- MgSnO3 [P4mm, #99]: B3LYP calculated bandgap energy 3.12 eV; vs experimental value: MgSnO3 (phase not stated): optical gap = 3.38 eV (film, direct allowed, spray-deposited from 1:1 Mg:Sn solution, annealed at 500 C, Tauc plot)
- TiW3N2 [Imm2, #44]: BLYP (remark: doubtful: it includes the strain energy of another functional's geometry) heat of formation -0.39 eV/atom
- inverse spinel CdIn2O4 [Imma, #74]: MACE-MPA-0 (machine-learned potential) volume per atom 14.4 A^3/atom; vs experimental value: CdIn2O4 (Fd-3m): volume = 13.75 Å³/atom (diffraction)
- alpha2-Ti3Al, under uniaxial strain of +0.5% in the [0001] direction: WC volume per atom 16.2 A^3/atom; vs experimental value: unstrained Ti3Al (P63/mmc): volume = 16.72 Å³/atom (300 K, diffraction)
- Ga4TeSe2S [P3m1], -3% biaxial strain in the (0001) plane: r²SCAN calculated minimum direct band gap 0.981 eV
- LuSc3Ga2Al2O12 [R3, #146], under uniaxial strain of +1.2% in the [0001] direction: r²SCANh (remark: doubtful: it includes the strain energy of another functional's geometry) total energy per atom referenced to zero strain 4.012 meV atom⁻¹
- ordered InP0.5Sb0.5 [R3m, #160]: PET-OMAD-S (machine-learned potential) elastic constant C44 17.97 GPa, Voigt-Reuss-Hill Poisson ratio ν_VRH 0.316, Vickers hardness predicted by an empirical model 3.145 GPa, vL (polycrystal) 3.813 km s⁻¹, polycrystalline shear wave velocity 1.977 km s⁻¹, θD from the mean sound velocity 212.5 K
- Ba3HfTi2O9 [Pmm2, #25], under uniaxial strain of +1.6% in the [010] direction: B3LYP calculated bandgap energy 3.87 eV